According to r²SCAN, Zn2SSe (P3m1) ((0001) plane strained biaxially by +2%) has a cell volume per atom of 21.6 A^3/atom.

According to GGA-PBEsol, rutile TiO2 (P42/mnm) ((110) plane strained biaxially by -3%) has a cell volume per atom of 9.9 A^3/atom. In the lab, unstrained TiO2 (P42/mnm) shows a volume of 10.41 Å³/atom (diffraction).

According to GGA-PBE, Cu4NaSe3 (P4/mmm) has a cell volume per atom of 19.0 A^3/atom.

At the GGA-PBEsol level, Zr7P4O8 (P-1) shows a cell volume per atom of 15.8 A^3/atom.

According to PET-OMat-S (machine-learned potential), La2Ni5Cu5 (Amm2) (-3% biaxial strain in the (001) plane) has a cell volume per atom of 14.4 A^3/atom.

At the GFN1-xTB (tight binding) level, GeSi5N8 (Pm) (-1.5% uniaxial strain parallel to [010]) shows a cell volume per atom of 11.5 A^3/atom.

According to GGA-PBEsol, CdSnMg2O4 (I4mm) has a cell volume per atom of 12.7 A^3/atom.

According to GGA-PBE, GaInPSb (Cm) has a cell volume per atom of 28.4 A^3/atom.

At the GGA-PBEsol level, TiHfSr2O6 (P4/mmm) ((110) plane strained biaxially by +4.5%) shows a cell volume per atom of 13.7 A^3/atom.

According to CHGNet 0.3.0 (machine-learned potential), B2 CuZr ((001) plane strained biaxially by -0.75%) has a cell volume per atom of 17.5 A^3/atom.

At the PET-OMAD-S (machine-learned potential) level, SiGeC14 (Imm2) ((001) plane strained biaxially by +3%) shows a cell volume per atom of 7.3 A^3/atom.

At the GGA-PBE level, L10 GaMn (P4/mmm) shows a cell volume per atom of 13.4 A^3/atom.

According to GGA-PBEsol, SnHfPb2O6 (P4mm) (ordered P4mm structure with 33% unlike-atom pairs) has a cell volume per atom of 13.9 A^3/atom.

At the DFT-LDA level, WP2 (Cmc21) (-2.4% uniaxial strain parallel to [100]) shows a cell volume per atom of 14.1 A^3/atom. Experiment gives unstrained WP2 (Cmc21) a volume of 14.64 Å³/atom (diffraction).

At the MACE-MPA-0 (machine-learned potential) level, Ga6PNAs3Sb (Cm) ((010) plane strained biaxially by -0.5%) shows a cell volume per atom of 21.7 A^3/atom.

According to DFT-LDA, MoW2Si6 (I4/mmm) has a cell volume per atom of 13.2 A^3/atom.

At the PET-OMat-S (machine-learned potential) level, AlSn3N (Pm-3m) shows a cell volume per atom of 21.8 A^3/atom.

At the GGA-PBE level, PdCo2Fe (P4mm) ((110) plane strained biaxially by +2.4%) shows a cell volume per atom of 12.6 A^3/atom.

According to r²SCAN, GaY2N3 (P-3m1) (at p = 10 GPa) has a cell volume per atom of 12.2 A^3/atom.

According to GGA-PBE, MgCdSSe (P3m1) (-0.8% biaxial strain in the (10-10) plane) has a cell volume per atom of 26.1 A^3/atom.

According to DFT-LDA, Ga2TeS (R-3m) has a cell volume per atom of 20.8 A^3/atom.

At the rigid-ion Morse (force field) level, Zn2MgO3 (P3m1) (-1% uniaxial strain parallel to [1-100]) shows a cell volume per atom of 11.7 A^3/atom.

According to MACE-MPA-0 (machine-learned potential), W (P63/mmc) has a cell volume per atom of 16.6 A^3/atom. When W (Im-3m) is measured, the volume is 15.85 Å³/atom (diffraction).

At the MACE-MPA-0+D3(BJ) (machine-learned potential) level, Hf3SnO8 (P-43m) shows a cell volume per atom of 11.1 A^3/atom.

According to DFT-LDA, ScGe2SbTe5 (P3m1) has a cell volume per atom of 27.2 A^3/atom.

At the PET-OMat-S (machine-learned potential) level, ZnSiO3 (Ibam) (+1.5% uniaxial strain parallel to [100]) shows a cell volume per atom of 14.4 A^3/atom. Measurements on unstrained ZnSiO3 (C2/c) find a volume of 11.05 Å³/atom (diffraction).

At the PET-OMat-S (machine-learned potential) level, MoWN2 (P-3m1) (+1.5% uniaxial strain parallel to [0001]) shows a cell volume per atom of 10.2 A^3/atom.

At the DFT-LDA level, PdK2C2 (P-3m1) shows a cell volume per atom of 22.2 A^3/atom.

At the PET-OMAD-S (machine-learned potential) level, Nb2ZrTi3N6 (P3m1) shows a cell volume per atom of 10.1 A^3/atom.

At the PET-OMAD-S (machine-learned potential) level, BiK2SbF12 (Cmmm) shows a cell volume per atom of 17.6 A^3/atom.

According to PET-OMAD-S (machine-learned potential), Sn4SSe3 (P4/mmm) has a cell volume per atom of 25.7 A^3/atom.

At the rigid-ion Morse (force field) level, rhombohedral BaTiO3 (R3m) (+2% biaxial strain in the (0001) plane) (remark: doubtful) shows a cell volume per atom of 13.2 A^3/atom. Measurements on unstrained BaTiO3 (R3m) find a volume of 12.84 Å³/atom (diffraction).